[PBE+U] EuAl2GeSn (space group Pnma): net spin moment = 1.41 μ_B/atom
[PBE] LuPtSn2 (space group P4/mmm): V/N = 22.0 A^3/atom
[SCAN] Sc3Y2N5 (space group R-3m): hole effective mass (harmonic mean over directions) = 0.362 m_e
[PBE] HgZn5S4Se2 (space group Cm), +1.5% biaxial strain in the (001) plane, other dimensions held: electron band mass = 0.11 m_e
[PBE] YSc2GaN4 (space group Cm), at 12 GPa: hole effective mass (harmonic mean over directions) = 0.528 m_e
[PET-OMat-S (machine-learned potential)] cubic perovskite BaSnO3: V/N = 14.7 A^3/atom; vs measured: volume 13.87 Å³/atom (diffraction)
[PBE] AlSb, +1.6% uniaxial strain along [110]: V/N = 30.3 A^3/atom; vs measured: unstrained AlSb (F-43m): volume 28.86 Å³/atom (diffraction)
[B3LYP] CaMg2Bi2 (space group P-3m1): calculated bandgap energy = 1.72 eV
[SevenNet-l3i5+D3(BJ) (machine-learned potential)] RbH8InN4 (space group P4/n): isotropic shear modulus μ (Hill approximation) = 8.63 GPa, Hill-averaged Young's modulus = 21.91 GPa, elastic stiffness c11 = 26.05 GPa, elastic stiffness c12 = 5.47 GPa, elastic stiffness c13 = 13.39 GPa, elastic stiffness c33 = 28.83 GPa
[PBEsol] AuSbTeSe (space group R3m) (remark: doubtful): average Fermi velocity = 9.227 10⁵ m/s
[PBE] TiNbCSi (space group R3m): ΔE_f = -0.61 eV atom⁻¹
[r2SCAN] Ga3AsSb2 (space group I-4m2): ρ = 5.452 g/cm3, mean nearest-neighbour distance = 2.573 Å, cell parameter a = 4.237 Å, lattice parameter c = 17.90 Å, mean Ga-site bond distance (CN = 4) = 2.592 Å
[BLYP] FeIrPd2 (space group Fm-3m): DOS within ~0.2 eV of E_F = 1.623 states/eV per atom, average Fermi velocity = 2.223 10⁵ m/s, spin polarisation of the electronic states near the Fermi level = -6.76 %, largest single-site spin moment (m_max) = 3.157 Bohr magnetons
[HSE06] SnO2 (space group I-42d): calculated bandgap energy = 4.01 eV; vs measured: SnO2 (tetragonal, P42/mnm): band gap 3.6 eV
[PET-OMat-S (machine-learned potential)] PtCu6 (space group R-3m): ΔE_f = -0.03 eV atom⁻¹
[r2SCAN] Ba2TiTaO6 (space group P4/mmm): DOS within ~0.2 eV of E_F = 0.227 states/eV per atom